DFT results

galena (PbS)
functional: GLLB-SC
electron band mass: 0.20 m_e
expt.: electron mass = 0.16 m_e (halite)

layered hexagonal AlN, initially P63/mmc
functional: DFT-PBE
remark: doubtful: it includes the strain energy of another functional's geometry
total energy per atom referenced to the wurtzite (B4) structure: 114.7 meV per atom

TaTiSiGe in Pmm2, No. 25
functional: LDA+SOC
density of states within about 0.2 eV of the Fermi energy: 0.513 states/eV per atom

ordered W₀.₂₅Mo₀.₇₅C in Imm2, No. 44
functional: DFT-PBEsol
V/N: 10.2 Å3/atom

Ge₂Si₅C in Pmm2, No. 25, +5.4% shear, axes [010] and [001]
functional: DFT-r2SCAN
density of states within about 0.2 eV of the Fermi energy: 0.038 states/eV per atom

CaF₂ in Pnma, No. 62
functional: vdW-DF
V/N: 13.2 Å3/atom
expt.: CaF2 (Fm-3m): volume = 13.50 Å³/atom (100 K, diffraction)

In3GaP4 in R3m, -1.6% biaxial strain in the (0001) plane
functional: DFT-PBEsol
V/N: 23.5 Å3/atom

NbScLi₄N₄ in P2/m, No. 10, under uniaxial strain of -2% in the [100] direction
functional: DFT-PBE
computed minimum direct energy gap: 1.050 eV

ScAuGa in P63mc, -1.6% biaxial strain in the (0001) plane
functional: DFT-PBE
ε⊥ (normal to the (0001) plane): 1.930 %

ZnCoO₂ in P1, No. 1
functional: DFT-PBE
remark: doubtful
density of states within about 0.4 eV of the Fermi energy: 0.170 states/eV per atom
largest local spin magnetic moment μ_spin: 2.234 μ_B

WHfO₅ in I4mm, No. 107, in the TiWO₅ lattice
functional: DFT (LDA)
remark: doubtful
orientationally averaged effective hole mass (harmonic average): 1.520 m_e

Zr₃HfC₃N in R3m, No. 160, +0.8% (0001) biaxial strain
functional: DFT-PBEsol
V/N: 12.5 Å3/atom

In₂Ni₃Ag₃Sb₂ in Pmm2, No. 25
functional: DFT-PBE
remark: doubtful: it includes the strain energy of another functional's geometry
ΔHf: 0.06 eV per atom

ordered IrPdGe₀.₅Si₀.₅ in P3m1, No. 156, +1.5% equibiaxial strain in (101̄0), other strain components zero
functional: DFT-PBE
density of states within about 0.2 eV of the Fermi energy: 0.570 states/eV per atom
ΔE vs. the undeformed cell: 6.938 meV per atom
direction-averaged in-plane stress σip (positive for tension): 4.805 GPa

WSnO₅ in C2, No. 5
functional: PET-OMat-S+D3(BJ) (machine-learned potential)
lowest ω_opt(Γ) (< 0 if imaginary): 96.02 cm^-1

Mn₂OS in P2₁/m, No. 11
functional: LDA+U
magnetization M: 0.00 μB/atom

TiPbSr₂O₆ in P4/mmm, No. 123
functional: DFT-HSE06
computed bandgap: 1.37 eV

Mn₅HgSe₂Te₄ in P3m1, No. 156
functional: DFT (LDA)
V/N: 28.4 Å3/atom

TiTaNbC3 in P3m1, +2.25% biaxial strain in the (10-10) plane, other dimensions held
functional: DFT (LDA)
computed bandgap: 0.00 eV

CuAu-ordered GaP₀.₅As₀.₅, +2% (100) biaxial strain
functional: DFT-PBE
unit-cell parameter c: 5.736 Å
mass density: 4.442 g cm⁻³
⟨dNN⟩: 2.440 Å
shortest As nearest-neighbour distance: 2.480 Å
first-shell As bond distance (max.): 2.503 Å
ε⊥ (normal to the (100) plane): -0.881 %

TiSi2O6 in C222
functional: DFT-PBEsol
remark: without LO-TO splitting
highest phonon wavenumber at q = 0 (without LO–TO splitting): 1149 cm^-1

SnTaSe₄ in P6̄m2, No. 187
functional: rev-vdW-DF2
ΔHf: -0.39 eV per atom

B3 MgSe
functional: DFT-PBE
shear modulus (VRH average): 16.31 GPa
VRH Young's modulus: 43.69 GPa
total energy per atom referenced to the wurtzite (B4) structure: 5.13 meV per atom
Voigt-Reuss-Hill Poisson ratio ν_VRH: 0.340
vL (polycrystal): 4.589 km/s

InGa3P3As in P3m1
functional: GFN1-xTB (tight binding)
V/N: 23.4 Å3/atom